NiAs-type chromium monotelluride (space group P6₃/mmc, #194) | PBE | net spin moment: 1.94 μ_B/atom; vs measured: saturation moment per atom 1.15 μB (NiAs-type hexagonal, 2 K, vibrating sample magnetometry)
Ni2MnTeO6 (space group R3) | r²SCAN | maximum atomic magnetic moment μ_max: 4.02 μB | saturation magnetisation μ_0M_s: 0.11 T | E(lowest non-FM order) − E(FM): -50 meV per magnetic atom
BaYCuS₃ (space group Cmcm, #63) | PBE | crystallographic density Dx: 4.58 g/cc | formation energy ΔEcp relative to the most competing phases: -71 meV per atom | cohesive energy of the solid: 4.87 eV per atom
Na₂InBi (space group Fm3̄m, #225) | r²SCAN | rigidity modulus: 19.7 GPa | elastic modulus (E): 47 GPa